{"formula": "InScO3", "sg": "C2/m", "case": "(100) slab, 11.5-Å-thick slab", "xc": "PBE", "calculated minimum direct band gap [eV]": 1.945}
{"formula": "diamond-cubic Ge", "sg": "Fd-3m", "case": "(001) surface, 8.5 Å film, hydrogen-capped", "xc": "PBE+D3(BJ)", "calculated minimum direct band gap [eV]": 1.221}
{"formula": "ordered GaTe0.5Se0.5", "sg": "P-3m1", "xc": "PBE0@PBE", "calculated minimum direct band gap [eV]": 1.698, "measured": "GaTe0.5Se0.5 (alloy, monoclinic, C2/m): band gap 1.8 eV (nanostructure, photoluminescence)"}
{"formula": "AgTlSe", "sg": "Pnma", "case": "(010) slab, 11.5-Å-thick slab", "xc": "PBE0@PBE", "calculated minimum direct band gap [eV]": 2.238}
{"formula": "CsCl-type CsH", "case": "(110) slab, 21.8-Å-thick slab", "xc": "HSE06", "calculated minimum direct band gap [eV]": 3.515, "measured": "CsH (Fm-3m): band gap 4.4 eV (at zero pressure)"}
{"formula": "H4CdZnO4", "sg": "P2/m", "xc": "rev-vdW-DF2", "calculated minimum direct band gap [eV]": 1.948}
{"formula": "SrCd2P2", "sg": "P-3m1", "case": "(0001) slab, 14.6-Å-thick slab", "xc": "PW91", "calculated minimum direct band gap [eV]": 0.783, "measured": "SrCd2P2 (P-3m1): band gap 1.29 eV (a direct gap, at 298 K, by photoluminescence, on a powder)"}
{"formula": "B1 NaF", "case": "(001) slab, 9.3-Å-thick slab", "xc": "HSE06@PBE", "calculated minimum direct band gap [eV]": 7.727, "measured": "bulk NaF (NaCl structure, Fm-3m): band gap 11.6 eV"}
{"formula": "ordered Na0.5K0.5Cl", "sg": "R-3m", "xc": "PBE", "calculated minimum direct band gap [eV]": 4.957}
{"formula": "ordered In0.75Al0.25P", "sg": "P3m1", "case": "(11-20) slab, 8.1-Å-thick slab", "xc": "HSE06@PBE", "calculated minimum direct band gap [eV]": 2.446, "measured": "In0.75Al0.25P (alloy, P63mc): band gap 2.05 eV (nanostructure, 300 K, cathodoluminescence)"}
{"formula": "CdI2-type HfS2", "case": "2D form, layer count 5", "xc": "HSE06", "calculated minimum direct band gap [eV]": 2.717}
{"formula": "In3Al2P2As3", "sg": "Cm", "case": "(010) slab, 4.1-Å-thick slab", "xc": "HSE06@PBE", "calculated minimum direct band gap [eV]": 2.643}
{"formula": "CuIn2PS2", "sg": "I-4m2", "case": "(100) slab, 4.0-Å-thick slab", "xc": "PBE+D3(BJ)", "calculated minimum direct band gap [eV]": 0.944}
{"formula": "Ge3H", "case": "2D form, outermost H replaced by Cl", "xc": "HSE06", "calculated minimum direct band gap [eV]": 1.004}
{"formula": "ordered Ga0.5Al0.5N", "sg": "R3m", "xc": "PBE", "calculated minimum direct band gap [eV]": 2.795}
{"formula": "ordered Mg0.5Zn0.5O", "sg": "P3m1", "case": "(11-20) slab, 4.9-Å-thick slab", "xc": "PBE", "calculated minimum direct band gap [eV]": 2.298, "measured": "Mg0.5Zn0.5O (alloy, P63mc): band gap 4.5 eV (film)"}
{"formula": "BAlAsSb", "sg": "R3m", "case": "(11-20) slab, 7.7-Å-thick slab", "xc": "RPBE", "calculated minimum direct band gap [eV]": 0.850}
{"formula": "monoclinic Ga2S3", "sg": "Cc", "xc": "GLLB-SC", "calculated minimum direct band gap [eV]": 3.209, "measured": "band gap 3.2 eV"}
{"formula": "KYS2", "sg": "R-3m", "case": "(11-20) slab, 8.1-Å-thick slab", "xc": "HSE06@PBE", "calculated minimum direct band gap [eV]": 3.681}
{"formula": "Ga2Al2P3As", "sg": "Cm", "case": "(010) surface, 3.9 Å film", "xc": "HSE06@PBE", "calculated minimum direct band gap [eV]": 2.884}
{"formula": "ZnSiN2", "sg": "P3m1", "xc": "PBE", "calculated minimum direct band gap [eV]": 0.610}
{"formula": "stishovite (SiO2)", "sg": "P4_2/mnm", "case": "(100) slab, 6.3-Å-thick slab", "xc": "HSE06@PBE", "calculated minimum direct band gap [eV]": 6.539, "measured": "bulk SiO2 (P42/mnm): optical gap 8.75 eV (single crystal, 290 K, optical absorption threshold)"}
{"formula": "alpha-quartz GeO2", "case": "(0001) slab, 9.5-Å-thick slab", "xc": "LDA", "calculated minimum direct band gap [eV]": 3.566, "measured": "bulk GeO2 (hexagonal, quartz type, P3121): band gap 6.6 eV"}
{"formula": "Mg2AsI", "sg": "P3m1", "case": "(11-20) surface, 4.1 Å film", "xc": "HSE06@PBE", "calculated minimum direct band gap [eV]": 2.658}